DFT results

| Compound | Symmetry | Case | measured | Theory | Remark | Result |
|---|---|---|---|---|---|---|
| hexagonal Sc3GaO | P63/mmc | - | - | r2SCAN meta-GGA | - | phonon-induced electrical resistivity parallel to the basal plane at 300 K 240.3 uOhm cm; ρph(300 K) along c 60.29 uOhm cm; λep 0.471; electron mean free path (EMFP) at 300 K 1.764 nm |
| L10 FePt | P4/mmm | 3 GPa | FePt (P4/mmm) at ambient pressure: volume 13.80 Å³/atom (diffraction) | MACE-MPA-0 (machine-learned potential) | - | atomic volume 14 Å³/atom |
| triclinic BaPtTe6 | P-1 | - | - | HSE06 hybrid DFT | - | ρ_calc 5.277 g cm⁻³; average nearest-neighbor distance ⟨dNN⟩ 2.777 Å; lattice parameter a 6.305 Å; b lattice parameter 6.547 Å; c lattice constant 8.890 Å; average first-shell bond length around the Te site 2.724 Å |
| tetragonal TiMo7 | P4/mmm | biaxial ε∥ = -3%, (001) plane | - | WC | - | theoretical band gap Eg 0.0 eV |
| tetragonal BaMgAu2Zn | I-4m2 | - | - | DFT (PBEsol) | - | electronic density of states near the Fermi level (within about 0.2 eV) 0.431 states/eV per atom; Voigt–Reuss–Hill shear modulus 19.57 GPa; E_Hill 52.85 GPa; elastic constant C11 78.08 GPa; elastic constant C12 45.58 GPa; elastic constant C13 50.71 GPa |
| trigonal Y3AuZn2 | P-3m1 | - | - | r2SCAN meta-GGA | - | theoretical band gap Eg 0.0 eV |
| TiTaGe | I4/mmm | - | - | DFT (PBEsol) | - | formation energy -0.5 eV per atom |
| monoclinic Tl3TeBr | C2/m | at the lattice parameters of Tl3TeCl | - | OFR2 | - | theoretical band gap Eg 0.6 eV |
| monoclinic Cs2KInBr4 | P2/m | - | - | DFT (PBEsol) | - | theoretical band gap Eg 2.8 eV |
| monoclinic K2NaInI4 | P2/m | uniaxial strain ∥ [010]: +0.75% | - | DFT (PBEsol) | - | lowest ω_opt(Γ) (< 0 if imaginary) 25.37 1/cm; ε∞ (isotropic average) 3.832; long-wavelength index of refraction (isotropic average) 1.958 |
| Hg5S2Se2Te | Imm2 | - | - | M08-SO | - | theoretical Eg^dir 0.893 eV |
| MgCd2F6 | P-31m | on the lattice of MgZn2F6 | - | HSE06 hybrid DFT | - | theoretical band gap Eg 6.3 eV |
| Ir6Pb5Ge | R32 | - | - | DFT (PBEsol) | - | polycrystalline longitudinal sound velocity 3.661 km s⁻¹; S-wave velocity of the polycrystalline material 1.726 km s⁻¹; elastic-constant Debye temperature TD 213.3 K |
| hexagonal Y3ZnAl3Si2 | P-62m | - | - | PET-OMat-S (machine-learned potential) | - | lowest ω_opt(Γ) (< 0 if imaginary) 111.6 1/cm |
| orthorhombic ZrTi2O | Cmmm | - | - | PBEsol+DMFT | - | largest persistent d-electron local moment in the paramagnet 0.089 μB; max. d-shell μ_inst 1.595 μB; mass enhancement factor 1.143 |
| orthorhombic Ta3Nb2Bi | Cmmm | - | - | SevenNet-l3i5 (machine-learned potential) | doubtful: it relaxed to a cell whose proportions differ from the given one's by over 8% | S-wave velocity of the polycrystalline material 1.116 km s⁻¹; elastic-constant Debye temperature TD 141.4 K |
| trigonal LuInAl2O6 | P-3m1 | - | - | r2SCAN meta-GGA | - | theoretical band gap Eg 3.2 eV |
| monoclinic La2Pt2IBr | C2/m | - | - | vdW-DF3-opt1 | - | atomic volume 31 Å³/atom |
| RhF3 | R-3c | - | - | PET-OMAD-S (machine-learned potential) | - | elastic constant C44 61.64 GPa; polycrystalline Poisson's ratio ν (Hill average) 0.250; polycrystalline longitudinal sound velocity 4.455 km s⁻¹; S-wave velocity of the polycrystalline material 2.572 km s⁻¹; elastic-constant Debye temperature TD 374.1 K |
| Mg4S2SeTe | Amm2 | - | - | HSE06 hybrid DFT | - | lowest ω_opt(Γ) (< 0 if imaginary) 52.92 1/cm |
| orthorhombic LaNi2SbC | Cmcm | - | - | r2SCAN meta-GGA | - | atomic volume 17 Å³/atom |
| tetragonal Fe2Ni3Ag | P4/mmm | - | - | DFT-LDA | - | formation energy 0.1 eV per atom |
| tetragonal NbAuAl | I4mm | - | - | MACE-MPA-0 (machine-learned potential) | - | elastic-constant Debye temperature TD 313.7 K |
| Hf2AgIn | P4/mmm | - | - | DFT (PBEsol) | - | formation energy -0.1 eV per atom |
| tetragonal Cr2Ga | I4/mmm | - | - | r2SCAN meta-GGA | - | ρ_calc 7.847 g cm⁻³; average nearest-neighbor distance ⟨dNN⟩ 2.447 Å; lattice parameter a 2.951 Å; c lattice constant 8.443 Å; ⟨dNN⟩ (Ga site, 14-fold coordination) 2.710 Å |
| rhombohedral InAl2B2As5 | R3m | - | - | DFT (PBEsol) | without LO-TO splitting | ω_max(Γ) 621 1/cm |
| SrTeSO6 | R3 | - | - | r2SCAN+D3(BJ)-ATM | - | atomic volume 22 Å³/atom |
| monoclinic NaLa2TaO6 | P21/c | biaxial ε∥ = -2.4%, (010) plane | - | rev-vdW-DF2 | - | atomic volume 14 Å³/atom |
| orthorhombic YGa3N4 | Pmm2 | - | - | r2SCAN+D3(BJ) | without LO-TO splitting | ω_max(Γ) 704 1/cm |
| GaAl3N3P | Cm | - | - | r2SCAN meta-GGA | - | lowest ω_opt(Γ) (< 0 if imaginary) 148.2 1/cm |
| YBiSbInO6 | R3 | at 2 GPa | - | r2SCAN+D3(BJ) | - | atomic volume 15 Å³/atom |
| cubic SnHfO3 | - | - | - | MACE-MPA-0 (machine-learned potential) | - | bulk modulus 165 GPa |